In2NP (No. 156), at 0.5 GPa
functional: r²SCAN
min. optical phonon freq. at Γ (imag. as negative): 32.10 cm-1

TiS (P63/mmc), +1.5% shear strain between [11-20] and [1-100]
functional: r²SCAN
remark: without LO-TO splitting
highest phonon wavenumber at q = 0 (without LO–TO splitting): 346 cm-1

MgCaAuAg (F-43m)
functional: PET-OMat-S (machine-learned potential)
mean atomic volume: 21.7 Å³ per atom

Mg2AuAg (No. 123)
functional: GGA-PBEsol
ρ × λ (directional average): 9.428 10⁻¹⁶ Ω m²
basal-plane ρλ: 9.514 10⁻¹⁶ Ω m²
ρλ along the c-axis: 9.260 10⁻¹⁶ Ω m²
relative energy vs. the Fm-3m polymorph: 12.36 meV atom⁻¹
Hill-averaged Poisson ratio: 0.328
isotropic aggregate VP: 3.882 km/s

Zr2Ir3Cd2 (No. 166)
functional: HSE
remark: without LO-TO splitting
highest phonon wavenumber at q = 0 (without LO–TO splitting): 204 cm-1

LaSc2Ga2 (No. 139)
functional: HSE
bulk modulus B: 66 GPa

LaY3Ag4Te8 (No. 1)
functional: GGA-PBEsol
electron effective mass: 0.55 m_e

LiCdSeI (No. 160), using the LiHgSeI cell parameters
functional: r2SCAN-L
calculated band-gap energy: 1.59 eV

manganese (No. 223)
functional: r²SCAN
unit-cell parameter a: 4.378 Å
volumetric mass density: 8.695 g/cm^3
mean distance to the closest neighbouring atom: 2.254 Å
average distance from Mn to its 12 nearest neighbors: 2.503 Å
measured: Mn (body-centred cubic): density = 7.43 g/cm³

BeLi2SiTe4 (No. 82)
functional: GGA-PBEsol
elastic modulus C13: 29.14 GPa
elastic modulus C33: 41.39 GPa
elastic modulus C44: 21.81 GPa
Hill-averaged Poisson ratio: 0.316
isotropic aggregate VP: 3.440 km/s
transverse sound velocity vt of the polycrystalline aggregate: 1.784 km/s

NaSc2BiO6 (No. 146), at 4 GPa
functional: HSE
relative volume change: -2.923 %

RbKZn2P2 (P-3m1)
functional: r²SCAN
formation energy: -0.57 eV atom⁻¹

FePt2Ni (No. 123)
functional: GGA-PBEsol
mean atomic volume: 13.2 Å³ per atom

Lu2N (No. 166)
functional: r²SCAN
remark: without LO-TO splitting
highest phonon wavenumber at q = 0 (without LO–TO splitting): 411 cm-1

platinum(II) sulfide (No. 131), [001], [100] shear strain component = +2.25%
functional: HSE
calculated Eg^dir: 1.765 eV
measured: unstrained PtS (P42/mmc): band gap = 1.4 eV (powder, diffuse reflectance)

ZnGaAsO (No. 29)
functional: HSE
formation energy: -0.86 eV atom⁻¹